According to BLYP, CsTa₃O₆(SeO₃)₂ in P3̄m1 has a ΔHf of -2.24 eV per atom.

According to B3LYP, spinel CdCr2O4 in Fd-3m has a ΔHf of -2.17 eV per atom.

In experiments on RhPb (P6/mmm), the formation enthalpy is -0.171 eV/atom (high-temperature direct synthesis calorimetry). According to HSEsol, CoSn-type RhPb has a ΔHf of -0.30 eV per atom.

According to DFT-r2SCAN, B19 TiPt has a ΔHf of -1.00 eV per atom.

At the AM05 level, CeRh₃ in Pm3̄m shows a ΔHf of -0.58 eV per atom.

Experiment gives RuGa (Pm-3m) a formation enthalpy of -70.8 kJ/mol, or -0.367 eV per atom (give or take 0.024, by direct synthesis calorimetry). According to r2SCANh, B2 RuGa in Pm3̄m has a ΔHf of -0.39 eV per atom.

According to B3LYP, Heusler Pd₂HfAl has a ΔHf of -0.92 eV per atom.

As measured, B2S3 (P21/c) has a formation enthalpy of -252.3 kJ/mol (monoclinic, 298 K). At the DFT-r2SCAN level, B₂S₃-I shows a ΔHf of -0.50 eV per atom.